First-principles data

Calculations on MgTe (space group P3m1, #156) with DFT (PBEsol) yield a calculated min. direct gap of 2.369 eV. In experiments on MgTe (F-43m), the band gap is 3.6 eV.

Calculations on NbTlOBr4 (space group C2, #5) (shear strain of +1.8% between the [010] and [100] directions) with rVV10 yield a calculated min. direct gap of 1.291 eV.

Calculations on BaMgS2O8 (space group R-3) (+1.2% biaxial strain in the (10-10) plane) with HSE12 yield a calculated min. direct gap of 8.668 eV.

Calculations on ZnPb2O2I2 (space group C2/m, #12) (at the lattice parameters of Pb2CdO2I2) with B3LYP yield a calculated min. direct gap of 3.671 eV.

With HISS, we obtain for ZnNaRbO2 (space group I4mm, #107) a calculated min. direct gap of 3.802 eV.

With HSEsol, we obtain for ordered Mg0.25Hg0.75S0.75Te0.25 (space group Pmn21, #31) a calculated min. direct gap of 1.141 eV and a harmonic average of the effective mass of holes over crystal directions of 0.278 m0.

Calculations on ordered Cd0.75Zn0.25S0.25Te0.75 (space group P3m1, #156) with r2SCAN meta-GGA yield a calculated min. direct gap of 0.743 eV.

Calculations on VTlF6 (space group R-3m, #166) with HSE06 hybrid DFT yield a calculated min. direct gap of 3.682 eV.

With HSE06+D3, we obtain for α-N (space group Pa-3) (at 2 GPa) a calculated min. direct gap of 9.203 eV. Experiment gives N2 (Pa-3) an optical gap of 8.5 eV (film, 6 K, VUV absorption).

With HSE06 hybrid DFT, we obtain for ordered Zn1.5Hg0.5WO4 (space group P1, #1) (+2.4% [001] uniaxial strain, lateral dimensions fixed) a calculated min. direct gap of 2.168 eV.

With HSE06 hybrid DFT, we obtain for ordered Sc0.6Ga0.2Al0.2N (space group R3m, #160) a calculated min. direct gap of 3.693 eV and a harmonic average of the effective mass of holes over crystal directions of 0.719 m0.

Calculations on TiP2O6F2 (space group P-3m1, #164) (+0.75% isotropic strain within the (0001) plane) with HSE06+D3 yield a calculated min. direct gap of 4.065 eV, an energy relative to the unstrained structure of 0.980 meV/atom and an average in-plane stress (tensile positive) of 1.931 GPa.

With Hartree-Fock, we obtain for Bi2OS2 (space group Cmc21) a calculated min. direct gap of 7.446 eV. As measured, Bi2OS2 (tetragonal layered, CeOBiS2 type, P4/nmm) has a band gap of 0.99 eV (powder, diffuse reflectance).

Calculations on weberite-type TaLa3O7 (space group Cmcm, #63) (+1% [100] uniaxial strain, lateral dimensions fixed) with HSE06 hybrid DFT yield a calculated min. direct gap of 5.142 eV. Experimentally, unstrained TaLa3O7 (orthorhombic weberite, Cmcm) has a band gap of 4.6 eV.

Calculations on ordered Li2Sn0.5Si0.5S3 (space group Cm, #8) with evGW0@r2SCAN yield a calculated min. direct gap of 4.747 eV.

With HSE06 hybrid DFT, we obtain for Sc2Se3 (space group C2/m, #12) a calculated min. direct gap of 2.164 eV. Experimentally, Sc2Se3 (Fddd) has a band gap of 2.13 eV.